Simulation summary

At the optB88-vdW level, CaCu2O3 (Pmmn) (-1.5% uniaxial strain along [100]) shows a mean density of states in a window of roughly ±0.4 eV centred on E_F of 0.296 states/eV per atom, a strain energy of 1.389 meV/atom and a tension-positive uniaxial stress of -2.386 GPa.

According to r²SCAN+rVV10, Bi2Ge3Te6 (R3m) (-0.75% uniaxial strain along [11-20]) has a mean density of states in a window of roughly ±0.4 eV centred on E_F of 0.245 states/eV per atom, a strain energy of 0.290 meV/atom and a tension-positive uniaxial stress of -0.401 GPa.

According to optPBE-vdW, TiCrMo2C2N2 (P-3m1) has a mean density of states in a window of roughly ±0.4 eV centred on E_F of 0.464 states/eV per atom, a spin polarization P close to the Fermi level of -1.69 % and a max. atomic spin moment m_s of 0.484 μ_B.

At the r2SCAN level, InNb2PdV2 (Cmm2) (-1.6% uniaxial strain along [010]) shows a mean density of states in a window of roughly ±0.4 eV centred on E_F of 0.753 states/eV per atom, a strain energy of 3.069 meV/atom and a tension-positive uniaxial stress of -3.459 GPa.

At the r²SCAN+rVV10 level, C7Ge8Si (P3m1) (at 1.5 GPa) shows a mean density of states in a window of roughly ±0.4 eV centred on E_F of 0.227 states/eV per atom.

At the MVS level, Ca2CuO8Si2Sr (P-3m1) shows a mean density of states in a window of roughly ±0.4 eV centred on E_F of 0.182 states/eV per atom, a spin polarization P close to the Fermi level of -100 % and a max. atomic spin moment m_s of 0.752 μ_B.

According to r2SCAN, Ba4BiO6 (R-3c) has a mean density of states in a window of roughly ±0.4 eV centred on E_F of 0.235 states/eV per atom.

At the rev-vdW-DF2 level, TaPtSe4 (P2/m) (remark: doubtful: the cell's symmetry or starting geometry may have kept it from a lower structure) shows a mean density of states in a window of roughly ±0.4 eV centred on E_F of 0.509 states/eV per atom and an energy per atom referenced to the P-3m1-ordered phase with 0% unlike pairs of 85.12 meV/atom.

According to r2SCAN, CsNiO2 (Cmcm) (spins alternating (001) planes) has a mean density of states in a window of roughly ±0.4 eV centred on E_F of 0.584 states/eV per atom, a max. atomic spin moment m_s of 0.000 μ_B and a total energy relative to the FM-initialised calculation of 166.7 meV per Ni atom.

According to LDA, HfTe8TiZr2 (P2/m) has a mean density of states in a window of roughly ±0.4 eV centred on E_F of 0.404 states/eV per atom.

At the r²SCAN+D3(BJ)-ATM level, C2SiV (P3m1) (+1% uniaxial strain along [11-20]) shows a mean density of states in a window of roughly ±0.4 eV centred on E_F of 0.360 states/eV per atom.

At the PBEsol level, Cu3O4Sn (Pc) shows a mean density of states in a window of roughly ±0.4 eV centred on E_F of 0.527 states/eV per atom, a spin polarization P close to the Fermi level of -27.44 %, a max. atomic spin moment m_s of 0.323 μ_B and a ΔE vs. I-42m order of 0.967 meV/atom.

According to MS2, NbTa2W5 (Fmmm) has a mean density of states in a window of roughly ±0.4 eV centred on E_F of 0.532 states/eV per atom.

According to r2SCAN, FeNi9Zn2 (P4/mmm) (at 2.5 GPa) has a mean density of states in a window of roughly ±0.4 eV centred on E_F of 0.740 states/eV per atom, a spin polarization P close to the Fermi level of -50.90 % and a max. atomic spin moment m_s of 3.105 μ_B.

According to LDA, AsAuPb (P2_13) has a mean density of states in a window of roughly ±0.4 eV centred on E_F of 0.445 states/eV per atom.

According to rVV10, C2HfTa (C2/m) has a mean density of states in a window of roughly ±0.4 eV centred on E_F of 0.272 states/eV per atom.

According to r²SCAN+D3(BJ), S4Se2Sn2V (Cm) (spins ferromagnetic) has a mean density of states in a window of roughly ±0.4 eV centred on E_F of 0.275 states/eV per atom, a spin polarization P close to the Fermi level of 68.64 % and a max. atomic spin moment m_s of 1.181 μ_B.

According to WC, CuGeP3Si (Cm) has a mean density of states in a window of roughly ±0.4 eV centred on E_F of 0.212 states/eV per atom.

According to HSE06, N3P5Pb4 (R3) has a mean density of states in a window of roughly ±0.4 eV centred on E_F of 0.285 states/eV per atom.

According to rev-vdW-DF2, C7Si9 (P3m1) (on the lattice of Ge9C7) (remark: doubtful: a control may not isolate what it is meant to, or may not be quite as described) has a mean density of states in a window of roughly ±0.4 eV centred on E_F of 0.177 states/eV per atom.

According to optB86b-vdW, CFeSi (C2/m) (no spin) has a mean density of states in a window of roughly ±0.4 eV centred on E_F of 0.604 states/eV per atom.

According to LDA+SOC, AuCuLi8 (I4_1/a) (-1% biaxial strain in the (001) plane) has a mean density of states in a window of roughly ±0.4 eV centred on E_F of 0.352 states/eV per atom, a strain energy of 0.339 meV/atom and a mean biaxial stress (tension positive) of -0.457 GPa.

According to LAK, Hf6NO (P-3) has a mean density of states in a window of roughly ±0.4 eV centred on E_F of 0.424 states/eV per atom.

According to HSE06, manganese diboride (P6/mmm) has a mean density of states in a window of roughly ±0.4 eV centred on E_F of 0.060 states/eV per atom and a max. atomic spin moment m_s of 3.343 μ_B. In experiments on it, the ordered moment is 2.6 μB (powder, for Mn, neutron diffraction).

At the LDA level, Zr3As4 (I-43d) shows a mean density of states in a window of roughly ±0.4 eV centred on E_F of 0.263 states/eV per atom.

According to rVV10, manganese(II) hydride (I4/mmm) (at 15 GPa) (remark: not the ground state) has a mean density of states in a window of roughly ±0.4 eV centred on E_F of 0.861 states/eV per atom and a max. atomic spin moment m_s of 0.000 μ_B.

According to OFR2, S7TeV2W2 (P3m1) has a mean density of states in a window of roughly ±0.4 eV centred on E_F of 0.231 states/eV per atom, a spin polarization P close to the Fermi level of -37.31 % and a max. atomic spin moment m_s of 0.898 μ_B.

According to r2SCAN, B3Ni4 (Pnma) has a mean density of states in a window of roughly ±0.4 eV centred on E_F of 0.326 states/eV per atom.

According to optB88-vdW, Ru6Sn5P (Immm) has a mean density of states in a window of roughly ±0.4 eV centred on E_F of 0.627 states/eV per atom.

At the TM level, B3Ga5N7Sb (P3m1) shows a mean density of states in a window of roughly ±0.4 eV centred on E_F of 0.065 states/eV per atom.

According to WC, Ag6InMg5 (Immm) has a mean density of states in a window of roughly ±0.4 eV centred on E_F of 0.267 states/eV per atom.

According to optB86b-vdW, Ca2P3Pt7Sc (I-4m2) has a mean density of states in a window of roughly ±0.4 eV centred on E_F of 0.310 states/eV per atom.